Crystal  Symmetry  measured  Functional  Remark  Volume [Å³/atom]
orthorhombic Cs2PbSnI6  Pmc21  -  SevenNet-0 (machine-learned potential)  -  48.6
monoclinic TaReS4  Pm  -  PBE+D3(BJ)  -  17.6
monoclinic ordered Sn1.5Si1.5N4  Pm  -  LDA  -  13.0
triclinic ScGaAl2P4  P1  -  GFN1-xTB (tight binding)  -  21.4
orthorhombic Cs2ZrPAs  Immm  -  PET-OMat-S (machine-learned potential)  doubtful: it relaxed to a cell whose proportions differ from the given one's by over 8%  37.0
orthorhombic Lu2CoRu5B4  Cmmm  -  PBEsol  -  12.3
orthorhombic Ag2SeO4  Fddd  volume 14.60 Å³/atom (diffraction)  r²SCAN  -  14.7
arsenopyrite-type FeSbS  -  volume 16.59 Å³/atom (diffraction)  PET-OMAD-S (machine-learned potential)  -  16.0
monoclinic SnSSe  Cm  -  r2SCAN+D3(BJ)  -  24.7
trigonal CaV2As2  P-3m1  -  PET-OMat-S (machine-learned potential)  -  19.7
rhombohedral Li3AgPCl  R3m  -  PBEsol  -  19.6
TlSrI3  Cmcm  -  PBEsol  -  41.2
umangite (Cu3Se2)  -  volume 17.54 Å³/atom (diffraction)  PBEsol  -  16.9
cubic HfO2  Fm-3m  volume 11.15 Å³/atom (diffraction)  PBE  -  10.7
Ge2Sb2Te5  Cm  -  MACE-MPA-0 (machine-learned potential)  -  32.5
tetragonal BTaO4  I41/amd  volume 8.82 Å³/atom (diffraction)  PBEsol  -  8.8
rhombohedral ordered SnS0.5Se0.5  R-3m  -  PBEsol  -  24.8
Na4SbVAs4  I222  -  PET-MAD-S 1.6 (machine-learned potential)  -  26.8
orthorhombic ordered Cd0.6Zn0.2Hg0.2Se0.2Te0.8  C222  -  PBEsol  -  31.3
rhombohedral ordered InP0.6As0.2Sb0.2  R3m  -  PBE  -  29.0
L12 PtAu3  Pm-3m  -  LDA  -  16.2
monoclinic ordered Al0.25Ga0.75N  Cm  -  PBEsol  -  11.1
monoclinic ordered GaP0.8As0.2  Cm  -  GFN1-xTB (tight binding)  -  22.8
rhombohedral ordered GeTe0.25Se0.75  R3m  -  PBEsol  -  24.0